{"compound": "La4O9Zn3", "space_group": "Cc", "method": "r2SCAN+U", "volume [Å^3/atom]": 13.9}
{"compound": "Be4Cd15S20Tl", "space_group": "P1", "method": "r2SCANh", "volume [Å^3/atom]": 22.8}
{"compound": "α-O5SV", "experiment": "volume 11.48 Å³/atom (diffraction)", "method": "r2SCAN+rVV10", "volume [Å^3/atom]": 10.7}
{"compound": "OSSrZn", "space_group": "P63mc", "method": "r2SCAN+rVV10", "volume [Å^3/atom]": 18.9}
{"compound": "Sc4Ti3WN8", "space_group": "R-3m", "method": "r²SCAN", "volume [Å^3/atom]": 10.3}
{"compound": "Mg7Cd8SnSi16P32", "space_group": "P2", "method": "r2SCANh", "volume [Å^3/atom]": 21.1}
{"compound": "GeMgO3", "space_group": "P-31c", "experiment": "GeMgO3 (C2/c): volume 10.88 Å³/atom (293 K, diffraction)", "method": "r²SCAN", "volume [Å^3/atom]": 9.8}
{"compound": "CaOs6Ru45W4", "space_group": "P-6m2", "method": "r²SCAN", "volume [Å^3/atom]": 13.8}
{"compound": "GaNi2Si3", "space_group": "P-4m2", "method": "r²SCAN", "volume [Å^3/atom]": 13.3}
{"compound": "VO2", "space_group": "P63/mmc", "experiment": "VO2 (P21/c): volume 9.84 Å³/atom (diffraction)", "method": "r2SCAN+rVV10", "volume [Å^3/atom]": 10.2}
{"compound": "LiScIrSb", "space_group": "F-43m", "method": "HSE06", "volume [Å^3/atom]": 16.3}
{"compound": "B30Cd3CsHf11Mg6Zn", "space_group": "P31m", "method": "r²SCAN", "volume [Å^3/atom]": 13.2}
{"compound": "I4PdRbTl", "space_group": "P4/mmm", "method": "vdW-DF-cx", "volume [Å^3/atom]": 41.4}
{"compound": "Hf4N5Zr2", "space_group": "C2/m", "method": "GGA-PBEsol", "volume [Å^3/atom]": 12.6}
{"compound": "BaGa4La3", "space_group": "Pmmn", "method": "r2SCAN+rVV10", "volume [Å^3/atom]": 30.2}
{"compound": "CuGeAsS", "space_group": "R3m", "method": "HSE06", "volume [Å^3/atom]": 20.3}